Calculated properties

rutile SnO2 [P42/mnm] (-1.2% biaxial strain in the (110) plane) was studied in rigid-ion Morse (force field), where its energy relative to the unstrained cell equals 5.716 meV/atom and its mean in-plane stress, positive in tension equals -6.546 GPa. Within SevenNet-l3i5 (machine-learned potential), cubic W$_{4}$GaSe$_{8}$ [F$\bar{4}$3m, #216] is found to have a lowest optical phonon at the zone centre (negative if imaginary) of 59.74 cm⁻¹. Within GFN1-xTB (tight binding), GaAl3As4 [R3m] is found to have a volume of 22.3 Å³/atom. In the lab, BP (F-43m) shows a volume of 11.77 Å³/atom (diffraction). Within PBE+D3(BJ), orthorhombic BP [Fmm2, #42] is found to have a volume of 15.8 Å³/atom. Within PET-OMat-S (machine-learned potential), hexagonal IrPtCu$_{6}$ [P$\bar{6}$m2, #187] (remark: without LO-TO splitting) is found to have a highest zone-center phonon frequency of 236 cm-1. langasite-type Ba$_{3}$Ga$_{3}$Si$_{2}$NbO$_{14}$ (sheared by +5.4% between the [1$\bar{1}$00] and [0001] axes) was studied in DFT (PBEsol), where its energy relative to the unstrained cell equals 7.039 meV/atom and its shear stress equals 2.906 GPa. Within rev-vdW-DF2, trigonal VSn$_{3}$S$_{7}$Se [P3m1, #156] is found to have a density of states within about 0.4 eV of the Fermi level of 0.305 states/eV per atom, a spin polarisation near the Fermi level of 68.66 % and a largest spin moment on one atom of 1.235 μB. orthorhombic Ba$_{3}$Ti$_{2}$SnO$_{9}$ [Cmmm, #65] was studied in DFT (LDA) (remark: doubtful: it includes the strain energy of another functional's geometry), where its formation energy equals -3.17 eV/atom. Within PW91, tetragonal ScAlN$_{2}$ [P4/mmm, #123] is found to have a hole mass (harmonic mean over directions) of 0.289 m_e. Within AM05, La2Pt3Pd3 [P-4m2] (remark: doubtful: it includes the strain energy of another functional's geometry) is found to have a formation energy of -0.77 eV/atom. Measurements on ZnSe0.5Te0.5 (alloy, F-43m) find a band gap of 2.12 eV. Within DFT (r2SCAN), trigonal Zn$_{2}$TeSe [P3m1, #156] is found to have a calculated band gap of 1.03 eV. Measurements on unstrained CdS (wurtzite, P63mc) find a band gap of 2.5 eV. Within PBE+D3, hexagonal CdS [P6$_{3}$mc, #186] (cell parameters taken from CdSe) is found to have a calculated smallest direct gap of 0.994 eV.